Computed values

- Al6GaBAs8 in No. 111: GGA-PBE volume 22.2 Å³/atom
- AuCdSn2 in P-6m2, +2.4% uniaxial strain along [11-20]: GGA-PBE volume 25.9 Å³/atom
- ordered Ta0.5Nb0.5N in No. 40: SevenNet-l3i5 (machine-learned potential) volume 11.0 Å³/atom
- InGaSe2 in P4/mmm, +4.5% biaxial strain in the (001) plane: GGA-PBE volume 25.2 Å³/atom
- MoW2O9 in No. 65, -4.5% biaxial strain in the (001) plane: PET-OMat-S (machine-learned potential) volume 14.2 Å³/atom
- CsCl-type OsHf: r²SCAN volume 17.0 Å³/atom [measured: volume = 16.99 Å³/atom (diffraction)]
- In3Na in No. 221: PET-OMAD-S (machine-learned potential) volume 24.6 Å³/atom
- α-trisilicon tetranitride in No. 159: r²SCAN volume 10.4 Å³/atom [measured: volume = 10.49 Å³/atom (diffraction)]